DFT results

DFT-HSE06 predicts that monoclinic beryllium diphosphide (C2/c, no. 15) has a calculated band gap of 1.6 eV.

HSE06+D3 predicts that AgMg2GaTe4 (I-42m) has a calculated band gap of 2.3 eV.

r2SCAN+rVV10 gives orthorhombic La3Ni (Pnma, no. 62) a net magnetic moment of 0.0 μB/atom.

a hydrogen-like model (on r2SCAN's band mass) gives interstitial Na in Ag4CdGe2S7 (Cc) (remark: a hydrogen-like estimate) a defect's donor level, below the conduction-band bottom of 0.03 eV and a defect's deepest level, from the nearer band edge of 0.03 eV.

DFT-HSE06 predicts that AgIn2SbTe2 (Cm) has a calculated least direct gap of 0.60 eV and a calculated band gap with spin-orbit coupling of 0.41 eV.

DFT-r2SCAN predicts that the (11-21) face of hexagonal ZrIrSn (P-62m, no. 189) has a surface energy of 1.4 J/m2.

DFT-r2SCAN gives the (10-10) face of hexagonal LaCu5Sn (P6_3/mmc, no. 194) an adsorption energy of whole H2 in r2SCAN of -0.12 eV.

DFT-r2SCAN gives the (201) face of monoclinic Sr3MgAu3 (C2/m, no. 12) a surface energy of 0.6 J/m2.

band alignment in G0W0 (on r2SCAN's bands) gives the (10-110) face of rhombohedral ordered Sr0.2Ca0.8O (R-3m, no. 166) an ionisation energy by G0W0 at the most stable face of 5.63 eV and an electron affinity by G0W0 of -0.44 eV.

the study of a defect (r2SCAN+rVV10, against HSE06's band edges) predicts that Br on S's site in InAsS4 (I-4) has a defect's formation energy in mid-gap, under the growth that favours it of 1.33 eV.

r2SCAN+U gives triclinic BaMo(PO4)2 (P-1, no. 2) a volume of 14 Å³/atom. As measured, BaMo(PO4)2 (C2/m) has a volume of 14.06 Å³/atom (diffraction).

r2SCAN+rVV10 predicts that LaTe3 (Cmcm) has a barrier to sliding of 3.96 meV/Å² and a barrier to sliding, at the harder gap if there are two of 3.96 meV/Å².

DFT-r2SCAN gives the (100) surface of Hg8Zn7VO16 (C2/m) a surface energy of 0.3 J/m2.

DFT-r2SCAN gives BaTi4O9 (Pmmn) a density of 4.50 g/cm³, an energy above competing phases of 9 meV/atom and a cohesive energy of 6.68 eV/atom. Experiment gives it a density of 4.6 g/cm³ (pycnometric).

DFT-r2SCAN gives cubic Y12Ni6Cd (Im-3, no. 204) (remark: the magnetic order is undecided) a net magnetic moment of 0.1 μB/atom.

r2SCAN+rVV10 predicts that AgAsS (Pnma) has a shear modulus of 10 GPa and a Young's modulus of 28 GPa.